First-principles data

- In$_{3}$V$_{2}$NiSe$_{6}$ (space group P$\bar{6}$2m): SOGGA magnetization M 0.20 μ_B/atom
- SrS$_{2}$ (space group I4/mcm), at 4.5 GPa: HSE06 calculated minimum direct band gap 2.911 eV
- ordered Sc$_{0.5}$In$_{0.5}$N (space group I4$_{1}$/amd): r²SCAN compression modulus 197 GPa
- Ga$_{2}$Al$_{2}$N$_{3}$As (space group P3m1), +2% biaxial strain in the (0001) plane: PET-MAD-S 1.6 (machine-learned potential) (remark: without LO-TO splitting) highest-frequency Γ mode without LO–TO splitting 714 cm^-1
- AgTlSnClF$_{5}$ (space group P1): PBEsol mean electronic dielectric constant ε$_{∞}$ 2.762, static refractive index n(0) averaged over directions 1.662
- BeSe (space group P4$_{2}$/mnm), +1% uniaxial strain along [001]: GFN1-xTB (tight binding) (remark: without LO-TO splitting) highest-frequency Γ mode without LO–TO splitting 606 cm^-1 [experiment: BeSe (F-43m): highest zone-centre phonon 501 cm⁻¹ (film, Raman scattering)]
- AgZn2 (space group P-3m1): r²SCAN ΔE$_{f}$ 0.00 eV per atom
- ordered W$_{0.25}$Mo$_{0.75}$S$_{2}$ (space group P$\bar{6}$m2): HSE06+D3(BJ) minimum optical phonon frequency ω$_{min}$ at the Γ point (imaginary modes negative) 26.37 cm^-1
- BeZn$_{3}$Te$_{4}$ (space group R3m): HSE06 ΔE$_{f}$ -0.56 eV per atom
- Ti3RuAg4 (space group P4/mmm): OFR2 magnetization M 0.09 μ_B/atom
- AuCu$_{2}$Zn (space group P4/mmm): r2SCAN+SOC electronic DOS in a window of about ±0.2 eV centered on the Fermi energy 0.288 states/eV per atom
- InAl3Se4 (space group P63mc): rVV10 (remark: without LO-TO splitting) highest-frequency Γ mode without LO–TO splitting 434 cm^-1